DFT results

We ran GGA-PBEsol on β-FeP4 (-1.5% biaxial strain in the (001) plane) and found that its lattice parameter a is 4.938 Å, its cell length b is 10.15 Å, its unit-cell parameter c is 11.03 Å, its ρ_calc is 4.316 g cm⁻³, its nearest-neighbor distance averaged over all atoms is 2.158 Å and its shortest Fe–X distance (X in the first shell) is 2.133 Å. In the lab, FeP4 (C2/c) shows a = 5.054, b = 10.407, c = 11.069 Å (crystal structure determination, on the paper's own axes). In the lab, unstrained FeP4 (monoclinic, P21/c) shows a density of 4.13 g/cm³ (298 K, X-ray density).

We ran HSE06@PBE on ordered W0.25Mo0.75O2 (space group No. 187) (+2% uniaxial strain along [1-100]) and found that its calculated bandgap energy is 1.13 eV.

We ran SCAN on B2 RuAl (space group No. 221) (at 4 GPa) and found that its calculated bandgap energy is 0.00 eV. As measured, RuAl (Pm-3m) at ambient pressure has a band gap of 0 eV (metallic, no gap).

When Cs2SeBr6 (space group No. 225) (+0.5% biaxial strain in the (001) plane) is calculated with GGA-PBE, the calculated smallest direct gap is 1.805 eV.

We ran GGA-PBE on CsAlH4 (space group I-4m2) (on the lattice of RbAlH4) and found that its nearest-neighbor distance averaged over all atoms is 1.858 Å and its ⟨dNN⟩ (Cs site, 8-fold coordination) is 3.085 Å.

We ran r²SCAN on Zr3TaAl2C2 (space group P3m1) (-0.75% uniaxial strain along [0001]) and found that its mean transverse strain ε_trans is 0.202 %.

When cubic diamond (C) (-1.5% uniaxial strain along [110]) is calculated with r²SCAN, the minimum optical phonon frequency ω_min at the Γ point (imaginary modes negative) is 1322 cm^-1, the average electronic part of the relative permittivity is 5.761 and the orientationally averaged refractive index in the long-wavelength limit is 2.400. As measured, unstrained C (Fd-3m) has an electronic permittivity of 5.7. As measured, unstrained C (diamond, Fd-3m) has a refractive index of 2.4 (293 K).

When CaPbTi2O6 (space group No. 123) is calculated with GGA-PBEsol (remark: doubtful), the directional harmonic mean hole mass ⟨1/mh*⟩⁻¹ is 1.361 m0.

When ordered PtGe0.5Si0.5 (space group No. 26) (+1.5% uniaxial strain along [010], other dimensions held) is calculated with GGA-PBEsol, the calculated bandgap energy is 0.00 eV.

We ran GGA-PBEsol on SrAl2ZrO6 (space group No. 121) (remark: doubtful) and found that its ⟨dNN⟩ (Zr site, 4-fold coordination) is 2.121 Å.

When antiperovskite Ca3SnO (space group Pm-3m) is calculated with LDA, the average volume per atom is 20.8 Å³ per atom. In experiments on it, the volume is 22.59 Å³/atom (diffraction).

We ran PBE0@PBE on ordered Hf0.75Zr0.25O2 (space group No. 111) (+1% biaxial strain in the (001) plane, other dimensions held) and found that its calculated smallest direct gap is 7.078 eV.

We ran GGA-PBEsol on ordered WGe0.25Si1.75 (space group No. 38) (at 4 GPa) and found that its average volume per atom is 13.3 Å³ per atom.

We ran r²SCAN on Hf4ZrNbN6 (space group No. 156) (+3% biaxial strain in the (0001) plane) and found that its out-of-plane strain normal to (0001) is -2.664 %.

When HfCl4 (space group No. 13) (-1% uniaxial strain along [100]) is calculated with LDA, the ΔE vs. the undeformed cell is 0.181 meV/atom and the uniaxial stress (tension positive) is -0.229 GPa.

When a two-dimensional structure of VMoO5 (+2% uniaxial strain in its plane, at right angles to a shortest lattice vector, other dimensions held) is calculated with HSE03 (remark: doubtful), the max. atomic spin moment ms is 0.648 Bohr magnetons.

When PdPtGe2 (space group No. 26) is calculated with GGA-PBEsol, the enthalpy of formation is -0.52 eV atom⁻¹.

We ran r²SCAN on ordered Hf0.5Zr0.5N (space group No. 123) (+1.6% biaxial strain in the (001) plane, other dimensions held) and found that its minimum optical phonon frequency ω_min at the Γ point (imaginary modes negative) is 169.0 cm^-1.

When NiAl2 (space group P21/m) (+1.12% shear strain between [100] and [010]) is calculated with revPBE, the density of electronic states g(E) within roughly 0.2 eV on either side of the Fermi level is 0.471 states/eV per atom, the ΔE vs. the undeformed cell is 0.173 meV/atom and the shear stress τ is 0.360 GPa.

We ran GGA-PBEsol on HfNbN2 (space group No. 156) (on the lattice of TaNbN2) and found that its density of electronic states g(E) within roughly 0.2 eV on either side of the Fermi level is 0.688 states/eV per atom and its average Fermi velocity is 3.113 10⁵ m/s.

When AlTiO3 (space group No. 156) (on the lattice of AlYO3) is calculated with PBE+D3(BJ), the nearest-neighbor distance averaged over all atoms is 1.917 Å and the ⟨dNN⟩ (Ti site, 6-fold coordination) is 2.135 Å.

When HfS2 (space group No. 205) is calculated with HSE06, the calculated bandgap energy is 1.19 eV. Experimentally, HfS2 (1T layered, P-3m1) has a band gap of 2.0 eV.

When VFeP (space group No. 216) is calculated with r²SCAN, the minimum optical phonon frequency ω_min at the Γ point (imaginary modes negative) is 306.3 cm^-1.

When Pb2ZrTiO6 (space group No. 107) (-2% biaxial strain in the (001) plane) is calculated with GGA-PBEsol, the directional harmonic mean hole mass ⟨1/mh*⟩⁻¹ is 0.477 m0, the ΔE vs. the undeformed cell is 6.490 meV/atom and the average of the two in-plane principal stresses (tension taken as positive) is -3.442 GPa.

When GeBi3SbTe7 (space group No. 156) (+1.2% biaxial strain in the (0001) plane) is calculated with r²SCAN+rVV10, the lattice parameter a is 4.391 Å, the unit-cell parameter c is 24.06 Å, the ρ_calc is 7.087 g cm⁻³, the nearest-neighbor distance averaged over all atoms is 3.062 Å, the shortest Te–X distance (X in the first shell) is 3.013 Å and the maximum distance from Te to its first-shell neighbors is 3.271 Å.

We ran MACE-MPA-0 (machine-learned potential) on PtNiGeSi (space group No. 31) (+1.5% uniaxial strain along [010]) and found that its ΔE vs. the undeformed cell is 1.013 meV/atom and its uniaxial stress (tension positive) is 1.458 GPa.

When Tb3Mn8In4 (space group No. 186) is calculated with GGA-PBE, the average volume per atom is 19.1 Å³ per atom.

We ran GGA-PBE on Ca2Ni3Si2 (space group Pmma) and found that its magnetic moment is 0.00 μB/atom.

We ran GGA-PBEsol on HgZnSTe (space group No. 156) and found that its enthalpy of formation is -0.30 eV atom⁻¹.

We ran MACE-MPA-0 (machine-learned potential) on Pb2GeSe3 (space group No. 164) and found that its minimum optical phonon frequency ω_min at the Γ point (imaginary modes negative) is -26.72 cm^-1.

We ran LDA on Mg2TiSiO6 (space group No. 146) and found that its average volume per atom is 9.3 Å³ per atom.

When a two-dimensional structure of AgP2BiSe6 (-3% biaxial strain in its plane) is calculated with GGA-PBE, the CBM effective mass is 0.21 m0.